Calculations on the (10-10) surface of CsICl2 (space group R-3m) (5.4 Å film) with DFT (PBEsol) yield an E_vac − E_VBM of 5.8 eV.

With HSE06@PBE, we obtain for the beta-Y2Si2O7 (110) surface (space group C2/m) (10.8 Å film) a conduction band minimum below the vacuum level of 1.8 eV.

With r2SCAN meta-GGA, we obtain for a (101) film of NiFe (about 10 Å thick ({111} on the underlying cubic axes), with Mn for the outermost Fe) an electron work function of 4.7 eV.

Calculations on the tetragonal Pd2CaAs2 (100) surface (space group I4/mmm) (4.3 Å film) with r2SCAN meta-GGA yield an electron work function of 4.2 eV.

With DFT (PBEsol), we obtain for the (010) surface of Hg5SeTe4 (space group Cm) (9.1 Å film) a conduction band minimum below the vacuum level of 4.4 eV.

Calculations on a (111) surface slab of NiCu3 (about 8 Å thick, with Co for the outermost Cu) with DFT (PBEsol) yield a spin polarisation of the electronic states near the Fermi level of -80.48 % and a maximum local spin moment of 1.698 μB.

Calculations on substitutional antimony on the aluminum site (SbAl) in inverse perovskite AlSc3N (1 in 7) with DFT (PBEsol) yield an electronic DOS in a window of about ±0.4 eV centered on the Fermi energy of 0.474 states/eV per atom.

With rev-vdW-DF2, we obtain for the tetragonal AuZr2 (100) surface (space group I4/mmm) (8.3 Å film) a calculated electronic band gap of 0.0 eV.

Calculations on tetragonal In5P2As2Sb (space group I-4m2) with MACE-MPA-0+D3(BJ) (machine-learned potential) yield a formation energy from the elements of -0.1 eV atom⁻¹.

With HSE06@PBE, we obtain for InGaN2 (space group P3m1) a calculated electronic band gap of 1.4 eV. Measurements on In0.5Ga0.5N (alloy, wurtzite, P63mc) find a band gap of 1.75 eV (film, 295 K, optical absorption).

With PBE+D3(BJ), we obtain for a sheet of InGaSeTe (space group R3m) (2 layers) (remark: doubtful) a conduction band minimum below the vacuum level of 4.9 eV.

Calculations on a neutral nitrogen monovacancy (VN) (next to 1 Al and 3 Ga) in trigonal AlGaNP (space group P3m1) (36-atom cell, from the pure elements) with MACE-MPA-0 (machine-learned potential) yield a formation enthalpy of 2.9 eV.

With DFT (PBEsol), we obtain for orthorhombic Ga4P3As (space group Amm2) a formation energy from the elements of -0.4 eV atom⁻¹.

With r2SCAN meta-GGA, we obtain for a neutral cadmium monovacancy (VCd) in trigonal CdMgTe2 (space group P3m1) (36-atom cell, from the pure elements) a formation enthalpy of 3.2 eV.

With PBE+D3(BJ), we obtain for orthorhombic VMoS4 (space group Pmma) a volume per atom of 17 Å3/atom.

With PET-OMat-S (machine-learned potential), we obtain for a neutral magnesium monovacancy (VMg) (site 3 of 3) in tetragonal Mg3As2 (space group P42/nmc) (40-atom cell, Mg-rich) a formation enthalpy of 2.8 eV.

Calculations on rock-salt YP with DFT (PBE) yield a volume per atom of 23 Å3/atom. When YP (Fm-3m) is measured, the volume is 22.69 Å³/atom (diffraction).

With r2SCAN meta-GGA, we obtain for substitutional indium on the silicon site (InSi) (next to 1 Ge, 4 Si and 5 W) in orthorhombic W3GeSi5 (space group Fmm2) (20% In) an electronic DOS in a window of about ±0.4 eV centered on the Fermi energy of 0.274 states/eV per atom.

With SevenNet-l3i5 (machine-learned potential), we obtain for substitutional phosphorus on the tellurium site (PTe) (next to 3 Sb) in rhombohedral GeSb2Se2Te2 (space group R3m) (1 in 8) (remark: doubtful: it includes the strain energy of another functional's geometry) a substitution energy of 0.5 eV.

With rev-vdW-DF2, we obtain for a free-standing 2D crystal of trigonal CrAsBr (space group P3m1) (2 layers) a maximum local spin moment of 2.450 μB.

With r2SCAN meta-GGA, we obtain for the rhombohedral Ga5P2As3 (11-20) surface (space group R3m) (8.0 Å film) a conduction band minimum below the vacuum level of 4.0 eV.

Calculations on the trigonal PdTe2 (10-10) surface (space group P-3m1) (7.1 Å film) with DFT (PBE) yield a surface energy per unit area of 0.3 J m⁻².

With DFT (PBEsol), we obtain for the trigonal Cu2CaSrSb2 (11-20) surface (space group P-3m1) (6.8 Å film) (remark: doubtful: it includes the strain energy of another functional's geometry) a surface energy per unit area of 1.0 J m⁻².

With DFT (PBEsol), we obtain for rhombohedral Al4GaPSb4 (space group R3m) a unit cell dimension a of 4.256 Å, a unit-cell edge length c of 52.17 Å, a calculated density of 4.234 g/cc, a mean nearest-neighbour (NN) spacing of 2.570 Å and a shortest interatomic distance d_min of 2.376 Å.